Simulation summary

Task: estimate the DFT (PBEsol) result for CuAu3 (space group Pm-3m).
Answer: compression modulus 173 GPa

Task: estimate the DFT-LDA result for beta-SnTe.
Answer: compression modulus 51 GPa
As measured, it has a bulk modulus of 43.3 GPa (cubic, single crystal, 250 K, from single-crystal elastic constants).

Task: estimate the SevenNet-l3i5 (machine-learned potential) result for NbO2 (space group Pa-3).
Answer: compression modulus 226 GPa
In experiments on NbO2 (tetragonal, I41/a), the bulk modulus is 234.19 GPa (296 K, isothermal, Hill average from single-crystal constants, ultrasonic pulse).

Task: estimate the SevenNet-l3i5 (machine-learned potential) result for HfPbSi2O8 (space group Pmmm).
Answer: compression modulus 178 GPa

Task: estimate the PET-MAD-S 1.6 (machine-learned potential) result for Ga₆SbPSe₄ (space group C2/m).
Answer: compression modulus 58 GPa

Q: What does PET-MAD-S 1.6+D3(BJ) (machine-learned potential) give for Be₃CS (space group P3m1) (remark: doubtful: it relaxed to a cell whose proportions differ from the given one's by over 8%)?
A: The compression modulus is 80 GPa.

Task: estimate the GFN1-xTB (tight binding) result for Mo₂TiWS₈ (space group P6̄m2) (remark: doubtful: it relaxed to a cell whose proportions differ from the given one's by over 8%).
Answer: compression modulus 57 GPa

Task: estimate the r2SCAN meta-GGA result for Sn2Te3Se (space group R-3m).
Answer: compression modulus 27 GPa

Q: What does DFT (PBE) give for AlGa₄InN₆ (space group Cm)?
A: The compression modulus is 166 GPa.

Q: What does PET-OMAD-S (machine-learned potential) give for BAlAsSb (space group R3m)?
A: The compression modulus is 80 GPa.

Task: estimate the MEAM (force field) result for Ni₃Co₄Fe (space group P3m1).
Answer: compression modulus 208 GPa

Task: estimate the MACE-MPA-0 (machine-learned potential) result for TiTaO₄ (space group P4̄2₁m).
Answer: compression modulus 194 GPa

Q: What does MACE-MPA-0 (machine-learned potential) give for RuCo₂Si₆ (space group P3̄m1)?
A: The compression modulus is 173 GPa.

Task: estimate the MACE-MPA-0 (machine-learned potential) result for LiAl7 (space group P-6m2).
Answer: compression modulus 67 GPa

Q: What does PET-OMAD-S (machine-learned potential) give for TiCaO₃ (space group Pm3̄m)?
A: The compression modulus is 183 GPa.
In experiments on TiCaO3 (Pnma), the bulk modulus is 170 GPa (in situ X-ray diffraction equation of state).

Q: What does GFN1-xTB (tight binding) give for bct C (space group I4/mmm)?
A: The compression modulus is 493 GPa.
In the lab, C (diamond, Fd-3m) shows a bulk modulus of 442 GPa (ultrasonic measurement).